First-principles data

formula	symmetry	case	functional	remark	result	experiment
pyrochlore Mn2Sb2O7	-	-	PBE+U	-	volume 12.4 Å3/atom	Mn2Sb2O7 (P3121): volume = 11.80 Å³/atom (diffraction)
AgTa2	P-3m1, #164	-	BLYP	-	enthalpy of formation 0.36 eV/atom	-
GeTiO3	Amm2, #38	P = 4 GPa	PBE	-	volume 12.1 Å3/atom	-
CdInGaTe4	P222	-	r²SCAN+rVV10	-	conduction-band effective mass 0.14 m_0	-
Sn3In2O6	I4/mmm	-	PBE	doubtful: it includes the strain energy of another functional's geometry	enthalpy of formation -1.03 eV/atom	-
SnNCl	P3m1	-3% uniaxial strain along [1-100]	GW (G0W0@PBE)	-	calculated Eg (direct) 1.848 eV	-
LiCsS2	P3m1, #156	-	PBE	-	hole eff. mass (directional harmonic avg.) 2.085 m_0	-
TiTa2HfSi4	Pmmm, #47	P = 15 GPa	PBE	-	near-Fermi-level density of states (DOS, window half-width ≈ 0.2 eV) 0.444 states/eV per atom	-
SnSiTe	P4/nmm	+2.4% biaxial strain in the (001) plane	rVV10	doubtful	strain energy 8.374 meV/atom	-
zincblende BP	F-43m, #216	-	PBE	-	polycrystalline shear modulus in the Voigt-Reuss-Hill approximation 162.2 GPa; Hill Young's modulus EH 364.6 GPa; C11 339.7 GPa; C12 72.77 GPa; C44 184.7 GPa	shear modulus = 136 GPa, Young's modulus = 324 GPa, C11 = 315 GPa (zincblende), C12 = 100 GPa (293 K), C44 = 160 GPa (293 K)
Pt4TiTe6Se4	P3m1, #156	-	rev-vdW-DF2	-	a 3.909 Å; c-axis length 26.88 Å; density 8.914 g cm⁻³; average distance from each atom to its closest neighbor 2.656 Å; shortest Te–X distance (X in the first shell) 2.654 Å; maximum distance from Te to its first-shell neighbors 2.798 Å	-
Zr2LaNaO6	P4/mmm, #123	-	MACE-MPA-0+D3(BJ) (machine-learned potential)	-	volume 14.1 Å3/atom	-